Computed values

Formula & Symmetry & System & Functional & Remark & Result & observed \\
\hline
CuPb2O2Cl2 & No. 139 & - & r2SCAN meta-GGA & - & DOS near EF (about ±0.2 eV) 0.140 states/eV per atom & - \\
Mn2N & Pnnm & +2% biaxial strain in the (001) plane, other dimensions held & DFT (PBEsol) & - & DOS near EF (about ±0.2 eV) 0.741 states/eV per atom; near-EF spin polarization 0.02 %; maximum spin magnetic moment on a single atom 1.768 μB; elastic strain energy 11.39 meV atom⁻¹; mean in-plane stress σ∥ (positive = tensile) 9.652 GPa & unstrained Mn2N (orthorhombic, Pbcn): ordered moment = 1.6 μB (for Mn, 120 K) \\
RuZr3Hf3Sb2 & No. 189 & - & r2SCAN meta-GGA & - & DOS near EF (about ±0.2 eV) 0.870 states/eV per atom & - \\
CrHf8 & No. 139 & - & HSE06 hybrid DFT & - & DOS near EF (about ±0.2 eV) 1.071 states/eV per atom & - \\
In2CuAu & No. 156 & - & DFT (PBEsol) & - & DOS near EF (about ±0.2 eV) 0.401 states/eV per atom & - \\
rock-salt TaC & No. 225 & -1.6% biaxial strain in the (001) plane & WC & - & DOS near EF (about ±0.2 eV) 0.304 states/eV per atom; ⟨vF⟩ 9.796 10⁵ m/s & - \\
Ni4MnFe2 & No. 44 & - & r2SCAN meta-GGA & doubtful: it relaxed to a cell whose proportions differ from the given one's by over 8% & DOS near EF (about ±0.2 eV) 0.771 states/eV per atom; near-EF spin polarization -59.78 %; maximum spin magnetic moment on a single atom 3.513 μB & - \\
AgTeS2 & No. 31 & +2% biaxial strain in the (010) plane & SCAN+rVV10 & doubtful: the average over energy may be far from the value at the Fermi level itself, and can even change the other way & DOS near EF (about ±0.2 eV) 0.177 states/eV per atom & - \\
FeSc5Te4 & No. 87 & at 0.5 GPa & DFT (PBEsol) & - & DOS near EF (about ±0.2 eV) 0.768 states/eV per atom; near-EF spin polarization 8.79 %; maximum spin magnetic moment on a single atom 0.061 μB & - \\
AuSn & No. 221 & - & DFT-LDA & - & DOS near EF (about ±0.2 eV) 0.419 states/eV per atom; ⟨vF⟩ 12.41 10⁵ m/s; Voigt–Reuss–Hill shear modulus 12.53 GPa; VRH Young's modulus 36.24 GPa; Poisson's ratio νH in the Hill approximation 0.446; vL (polycrystal) 3.186 km/s & AuSn (hexagonal, P63/mmc): Poisson's ratio = 0.3 (resonance); AuSn (δ, P63/mmc): Young's modulus = 71 GPa (polycrystal, resonance) \\
C15 HfW2 & Fd-3m & - & HSE06 hybrid DFT & - & DOS near EF (about ±0.2 eV) 0.299 states/eV per atom & - \\
ZnPd2Ag & No. 225 & started as I4/mmm & r2SCAN meta-GGA & - & DOS near EF (about ±0.2 eV) 0.193 states/eV per atom; ⟨vF⟩ 9.426 10⁵ m/s; Voigt–Reuss–Hill shear modulus 26.03 GPa; VRH Young's modulus 73.78 GPa; elastic stiffness constant C11 156.9 GPa; elastic stiffness constant C12 143.8 GPa & - \\
Zr3GeN & No. 63 & - & r2SCAN meta-GGA & - & DOS near EF (about ±0.2 eV) 0.432 states/eV per atom; Voigt–Reuss–Hill shear modulus 97.86 GPa; VRH Young's modulus 245.3 GPa; Poisson's ratio νH in the Hill approximation 0.253; vL (polycrystal) 6.466 km/s; transverse acoustic velocity vT in polycrystalline form 3.716 km/s & - \\
SnPb4CGe4 & I-4m2 & - & DFT (PBEsol) & - & DOS near EF (about ±0.2 eV) 0.207 states/eV per atom & - \\
hexagonal WC & No. 187 & -0.75% biaxial strain in the (11-20) plane & HSEsol & - & DOS near EF (about ±0.2 eV) 0.096 states/eV per atom; elastic strain energy 3.745 meV atom⁻¹; mean in-plane stress σ∥ (positive = tensile) -7.873 GPa & - \\
CoFe5 & Amm2 & - & r2SCAN meta-GGA & - & DOS near EF (about ±0.2 eV) 0.994 states/eV per atom; near-EF spin polarization -75.22 %; maximum spin magnetic moment on a single atom 2.602 μB & - \\